vdW-DF-C09 predicts that Co1 Ni1 Zr2 (Amm2) (-3% [001] uniaxial strain) has a density of states N(E) averaged over approximately E$_{F}$ ± 0.2 eV of 0.828 states/eV per atom and a Fermi velocity averaged over the Fermi surface of 3.110 10⁵ m/s.
DFT (r2SCAN) predicts that As1 P2 Sb1 Sn2 Zn2 (P1) has a computed electronic band gap of 0.5 eV.
DFT (PBEsol) gives Ba2 O5 P2 (P4/mmm) a V/N of 13 Å3/atom.
DFT (r2SCAN) predicts that Al2 Mg1 Se2 Te2 (C2) has a CBM effective mass of 0.31 m_e.
LAK gives corundum-type V2O3 (R-3c) a density of states N(E) averaged over approximately E$_{F}$ ± 0.2 eV of 0.338 states/eV per atom, a spin polarization near E$_{F}$ of 100 % and a maximum local spin moment of 1.891 μ_B. Experiment gives it an ordered moment of 1.2 μB (for V).
SCAN predicts that La3Au3Bi2AsH3 (R3) has a V/N of 21 Å3/atom.
DFT (r2SCAN) predicts that MgMnSi (P4/nmm) has a bulk modulus B$_{0}$ of 76 GPa.
DFT (r2SCAN) gives Hf5Fe (C2/m) (+1.5% uniaxial strain along [001]) a longest Fe–neighbour distance in the first coordination sphere of 2.550 Å.
DFT (r2SCAN) gives Fe1 Ir3 (P6$_{3}$/mmc) (same cell size and shape as MoIr$_{3}$) a spin polarization near E$_{F}$ of 47.95 % and a maximum local spin moment of 3.236 μ_B.
mBJ predicts that Zn2SnSe4 (I-4) has a CBM effective mass of 0.23 m_e.
DFT (PBEsol) gives Pu2C3-type yttrium sesquicarbide (+2.4% [001] uniaxial strain) a computed electronic band gap of 0.0 eV. Experimentally, unstrained Y2C3 (I-43d) has a band gap of 0 eV (a metal, no gap).
hybrid DFT (HSE06) gives Al1 As7 Ga2 In4 (C2) ((001) plane strained biaxially by +0.8%) a computed electronic band gap of 0.8 eV.